DFT results

## AuSbF6 [R-3]
SevenNet-l3i5 (machine-learned potential) results
lowest zone-center optical phonon frequency (negative if imaginary): 51.90 cm⁻¹

## MgLuCu2 [Fm-3m]
DFT (r2SCAN) results
C44: 32.12 GPa
isotropic Poisson ratio (VRH): 0.339
longitudinal wave speed cL in a polycrystal: 3.926 km s⁻¹
vt (polycrystal): 1.938 km s⁻¹
Debye temperature (elastic): 250.9 K

## Au2HgSiS3Te [Cm], (001) in-plane biaxial strain of +1.5%
DFT-PBEsol results
lowest zone-center optical phonon frequency (negative if imaginary): 15.52 cm⁻¹

## Ga2Al2PBi3 [P3m1]
DFT-PBEsol results
Voigt–Reuss–Hill shear modulus: 22.36 GPa
VRH-averaged elastic modulus E: 58.11 GPa
C11: 78.16 GPa
C12: 37.25 GPa
C13: 26.64 GPa
C33: 97.03 GPa

## Nb5Ta2 [R-3m]
DFT (r2SCAN) results
computed band-gap energy: 0.00 eV

## Pb3GeSn2 [P3m1]
GAM results
computed band-gap energy: 0.00 eV

## ReOs7 [P-6m2]
SG4 results
computed band-gap energy: 0.00 eV

## Ti4GaC2S [P-6m2]
DFT (LDA) results
average DOS within approximately ±0.2 eV of the Fermi level: 0.282 states/eV per atom

## La3Y3Zn3Al2Ga [Imm2]
MACE-MPA-0 (machine-learned potential) results
Voigt–Reuss–Hill shear modulus: 28.64 GPa
VRH-averaged elastic modulus E: 72.89 GPa
highest phonon frequency at q = 0 for the cell used in the calculation: 201.1 cm⁻¹
energy relative to the composition-weighted average of LaYZnAl and LaYZnGa in their F-43m forms: -1.052 meV/atom
isotropic Poisson ratio (VRH): 0.273
longitudinal wave speed cL in a polycrystal: 4.069 km s⁻¹

## TaNbCo [Fmmm]
SevenNet-l3i5 (machine-learned potential) results
Voigt–Reuss–Hill shear modulus: 41.00 GPa
VRH-averaged elastic modulus E: 115.7 GPa
isotropic Poisson ratio (VRH): 0.411
longitudinal wave speed cL in a polycrystal: 4.806 km s⁻¹
vt (polycrystal): 1.869 km s⁻¹
Debye temperature (elastic): 252.0 K

## InGa2Se2 [Cm], lattice fixed to that of InGa2Te2
DFT (r2SCAN) results
remark: without LO-TO splitting
ω_max(Γ): 163 cm⁻¹

## YInSe2 [R-3m]
SevenNet-l3i5 (machine-learned potential) results
V/N: 29.8 A^3/atom

## Ag2BrICl2 [P1]
PBEsol+D3(BJ) results
average DOS within approximately ±0.4 eV of the Fermi level: 0.567 states/eV per atom

## SrTe2 [I4/mcm], lattice fixed to that of CaTe2
DFT (r2SCAN) results
average nearest-neighbor distance: 2.947 Å
average Sr-site bond length (8 nearest neighbors): 3.325 Å

## Pb6S5Se [C2/m]
DFT-PBEsol results
formation energy per atom: -0.56 eV atom⁻¹

## Ti2AgCu [P4mm], on the lattice of Hf2AgCu
PET-MAD-S 1.6 (machine-learned potential) results
lowest zone-center optical phonon frequency (negative if imaginary): 109.3 cm⁻¹

## Sb5AsP6 [P31m]
r2SCAN+D3(BJ) results
average DOS within approximately ±0.4 eV of the Fermi level: 0.146 states/eV per atom
highest phonon frequency at q = 0 for the cell used in the calculation: 373.1 cm⁻¹
energy relative to the composition-weighted average of AsP and SbP in their P-3m1 forms: 6.339 meV/atom

## ordered Mg0.125Hg0.25Zn0.625Se [P3m1]
PET-OMAD-S+D3(BJ) (machine-learned potential) results
Voigt–Reuss–Hill shear modulus: 20.47 GPa
VRH-averaged elastic modulus E: 55.22 GPa
C11: 87.15 GPa
C12: 48.82 GPa
C13: 42.12 GPa
C33: 107.6 GPa

## BaIn2O4 [P21/m]
MACE-MPA-0 (machine-learned potential) results
B0: 90 GPa

## TaRh [P4/mmm]
PET-OMAD-S (machine-learned potential) results
C44: 95.72 GPa
isotropic Poisson ratio (VRH): 0.345
longitudinal wave speed cL in a polycrystal: 4.728 km s⁻¹
vt (polycrystal): 2.299 km s⁻¹
Debye temperature (elastic): 309.3 K

## Ga4AlAs3N2 [C2]
r2SCAN+D4 results
remark: doubtful: it includes the strain energy of another functional's geometry
energy relative to the composition-weighted average of Ga4AlN5 and Ga4AlAs5 in their I-4 forms: 178.0 meV/atom

## Al5PBi2Sb2 [R3m], (0001) in-plane biaxial strain of -0.8%
hybrid DFT (HSE06) results
computed band-gap energy: 0.43 eV

## Sc2AlN3 [I4/mmm], uniaxial strain ε = +1.5% along [001]
vdW-DF-C09 results
total energy per atom referenced to zero strain: 2.519 meV/atom
uniaxial stress (tension positive): 4.846 GPa

## B19 WIr
DFT-PBEsol results
formation energy per atom: -0.31 eV atom⁻¹

## NaCdAs [P-6m2]
DFT-PBEsol results
V/N: 26.0 A^3/atom
experiment: NaCdAs (Pnma): volume = 22.71 Å³/atom (diffraction)

## Be3ZnS2Se2 [R3m], (0001) in-plane biaxial strain of -3%
DFT (r2SCAN) results
lowest zone-center optical phonon frequency (negative if imaginary): 60.83 cm⁻¹
average ε∞: 5.546
directionally averaged long-wavelength refractive index: 2.355
optical birefringence (extraordinary minus ordinary): 0.052

## Sr2TiGeO6 [Fm-3m]
DFT-PBEsol results
Voigt–Reuss–Hill shear modulus: 120.5 GPa
VRH-averaged elastic modulus E: 297.5 GPa
C11: 330.4 GPa
C12: 115.0 GPa
C44: 129.9 GPa

## RbNaMgCl4 [I4mm]
DFT (r2SCAN) results
harmonic average of the effective mass of holes over crystal directions: 2.230 m_0

## Ba2Mg3Ge [R-3m]
AM05 results
formation energy per atom: -0.22 eV atom⁻¹

## BaPt2As [I-42d], uniaxial strain ε = -1% along [110]
DFT (r2SCAN) results
mean ε_trans: 0.401 %

## LaCuZnGa2 [I-4m2]
hybrid DFT (HSE06) results
formation energy per atom: -0.54 eV atom⁻¹

## L12 TiIr3 [Pm-3m]
vdW-DF2 results
average DOS within approximately ±0.2 eV of the Fermi level: 0.835 states/eV per atom
avg. Fermi velocity vF: 4.271 10⁵ m/s